Calculated properties

* CdZrN2 (space group I4_1/amd, tetragonal), [001] axis strained uniaxially by +1.5%: HSEsol theoretical smallest valence-to-conduction band gap at the same k-point 2.523 eV
* Mg2SnO4 (space group C2/m): hybrid DFT (HSE06) theoretical smallest valence-to-conduction band gap at the same k-point 4.528 eV, directionally averaged hole effective mass (harmonic mean) 1.869 m_e
* Ag2MgSnS4 (space group Ama2, orthorhombic): PBEsol+D3 theoretical smallest valence-to-conduction band gap at the same k-point 0.451 eV
* SnSi3O8 (space group C2), +3% biaxial strain in the (001) plane: DFT-PBEsol (remark: doubtful: the cell's symmetry or starting geometry may have kept it from a lower structure) theoretical smallest valence-to-conduction band gap at the same k-point 3.568 eV
* ordered Zn0.5Hg0.5S0.5Se0.5 (space group P3m1, trigonal), -4.5% (10-10) biaxial strain: hybrid DFT (HSE06) theoretical smallest valence-to-conduction band gap at the same k-point 1.188 eV, directionally averaged hole effective mass (harmonic mean) 0.285 m_e, energy relative to the unstrained structure 31.63 meV per atom, direction-averaged in-plane stress σip (positive for tension) -4.504 GPa
* C6H8Al2O4 (space group P-1, triclinic): evGW@r2SCAN theoretical smallest valence-to-conduction band gap at the same k-point 6.296 eV
* alpha-cristobalite silicon(IV) oxide (space group P4_12_12, tetragonal): DD-r2SCANH theoretical smallest valence-to-conduction band gap at the same k-point 10.50 eV; vs expt.: SiO2 (P42/mnm): optical gap 8.75 eV (single crystal, 290 K, optical absorption threshold)
* zinc aluminate spinel, +2.4% (111) biaxial strain: r2SCANh theoretical smallest valence-to-conduction band gap at the same k-point 5.185 eV
* Ca2AlBiO6 (space group I4/m): B3PW91 theoretical smallest valence-to-conduction band gap at the same k-point 3.330 eV
* calcium fluosilicate (CaSiF6) (space group R-3, rhombohedral), [0001] axis strained uniaxially by +2%: hybrid DFT (HSE06) theoretical smallest valence-to-conduction band gap at the same k-point 9.745 eV, 50th-percentile optical transition energy 20.00 eV
* Ca2ZnO3 (space group P-3m1): hybrid DFT (HSE06) theoretical smallest valence-to-conduction band gap at the same k-point 4.836 eV, directionally averaged hole effective mass (harmonic mean) 0.911 m_e
* Mg2AgF5 (space group Cmcm, orthorhombic), -1% (001) biaxial strain: HISS+SOC theoretical smallest valence-to-conduction band gap at the same k-point 5.271 eV, energy relative to the unstrained structure 1.075 meV per atom, direction-averaged in-plane stress σip (positive for tension) -1.378 GPa
* WMo3S2Se6 (space group P-6m2): HSEsol theoretical smallest valence-to-conduction band gap at the same k-point 1.040 eV
* AgBaCoH6 (space group F-43m, cubic): hybrid DFT (HSE06) theoretical smallest valence-to-conduction band gap at the same k-point 4.457 eV
* Ta2MoO8 (space group Cmm2, orthorhombic), +6.75% shear deformation between [010] and [001]: HSE06@PBE (remark: doubtful: the cells may differ in a second way, such as a distortion that only some of them made, so their differences needn't come from the stated change) theoretical smallest valence-to-conduction band gap at the same k-point 3.219 eV
* Pb2HfO4 (space group I4/mmm), at 15 GPa: DFT (LDA) theoretical smallest valence-to-conduction band gap at the same k-point 1.711 eV
* ordered Cs0.75Na0.25Se (space group Immm, orthorhombic): hybrid DFT (HSE06) theoretical smallest valence-to-conduction band gap at the same k-point 2.014 eV
* carbon bisulfide (CS2) (space group Pbcn, orthorhombic): HSE06+D3 theoretical smallest valence-to-conduction band gap at the same k-point 4.106 eV, directionally averaged hole effective mass (harmonic mean) 1.369 m_e
* RbAuSe (space group Cmcm, orthorhombic): GW (G0W0@PBE) theoretical smallest valence-to-conduction band gap at the same k-point 3.098 eV
* N-diniobium pentoxide (space group C2/m, monoclinic): M08-SO theoretical smallest valence-to-conduction band gap at the same k-point 6.726 eV; vs expt.: Nb2O5 (orthorhombic, Pbam): band gap 3.5 eV
* beta-zinc pyrovanadate (space group C2/m, monoclinic), +1.8% shear deformation between [010] and [100]: optB88-vdW theoretical smallest valence-to-conduction band gap at the same k-point 2.609 eV
* C14H4S12 (space group P-1, triclinic), -3% biaxial strain in (001), no Poisson relaxation: DFT (r2SCAN) theoretical smallest valence-to-conduction band gap at the same k-point 1.125 eV
* BeCu2GeS4 (space group I-4, tetragonal), -1.5% (001) biaxial strain: LAK theoretical smallest valence-to-conduction band gap at the same k-point 1.896 eV
* HfGe7N8O4 (space group Imm2): DFT (r2SCAN) theoretical smallest valence-to-conduction band gap at the same k-point 0.457 eV